HSE gives B3 C1 Y2 (Imm2) a theoretical band-gap energy of 0.00 eV.
In the lab, FeCo2In (Fm-3m) shows a = 5.716 Å (diffraction). r²SCAN gives Heusler FeCo₂In a ρ of 9.134 g cm⁻³, an average distance from each atom to its closest neighbor of 2.573 Å, a cell parameter a of 5.942 Å and a ⟨d_NN⟩ (In site, 8-fold coordination) of 2.573 Å.
GGA-PBEsol gives Pd3 Rh1 (Pm3̄m) (fixed Pd₃Ag cell) an electronic density of states near the Fermi level (within about 0.2 eV) of 1.976 states/eV per atom, a Drude ħω_p (rms average over x, y and z) of 7.118 eV and a direction-averaged ρλ of 4.305 10⁻¹⁶ Ω m².
In experiments on unstrained WS2 (3R, R3m), the optical gap is 2.07 eV. SCAN+rVV10 gives 3R-WS₂ (R3m) (+2.4% uniaxial strain parallel to [11̄00]) a theoretical band-gap energy of 1.03 eV.
Experiment gives Al0.75Ga0.25N (alloy, wurtzite, P63mc) a band gap of 5.25 eV (film, 300 K, deep-UV photoluminescence). evGW@r2SCAN gives Al3 Ga1 N4 (R3m) a theoretical band-gap energy of 4.60 eV.
WC gives Al3 Cu2 Y1 (P6/mmm) (+1.5% shear deformation between [0001] and [112̄0]) a theoretical band-gap energy of 0.00 eV.
DFT-LDA gives Bi1 Br6 Mg1 Rb1 (P312) (remark: doubtful: it relaxed to a cell whose proportions differ from the given one's by over 8%) a min. optical phonon freq. at Γ (imag. as negative) of 13.78 cm^-1, an average high-frequency dielectric constant of 3.777, an isotropically averaged refractive index n(λ → ∞) of 1.943 and a birefringence Δn (n_e − n_o) of -0.170.
SOGGA gives Ca2 Ga3 Ru1 (R3̄m) an electronic density of states near the Fermi level (within about 0.4 eV) of 0.596 states/eV per atom.
Measurements on Ba1 Mo2 O8 Sr1 (alloy, I41/a) find a band gap of 4.71 eV (nanostructure, UV-visible absorption). HSE gives Ba1 Mo2 O8 Sr1 (Pm) a theoretical direct gap E_g,dir of 5.700 eV.
HSE gives Ba1 Ge2 La1 Rh2 (P4mm) (remark: doubtful: it relaxed to a cell whose proportions differ from the given one's by over 8%) an electronic density of states near the Fermi level (within about 0.2 eV) of 0.489 states/eV per atom, a G_VRH of 25.57 GPa, a Young's modulus (Voigt–Reuss–Hill average) of 60.50 GPa, a C11 of 123.4 GPa, a C12 of 43.70 GPa and a C13 of 18.56 GPa.
HSE gives ZrTi3Ta4Si4 (I4mm) a formation energy from the elements of -0.62 eV/atom.
r²SCAN predicts that Ir2 Si3 (P6₃/mmc) has a formation energy from the elements of -0.57 eV/atom.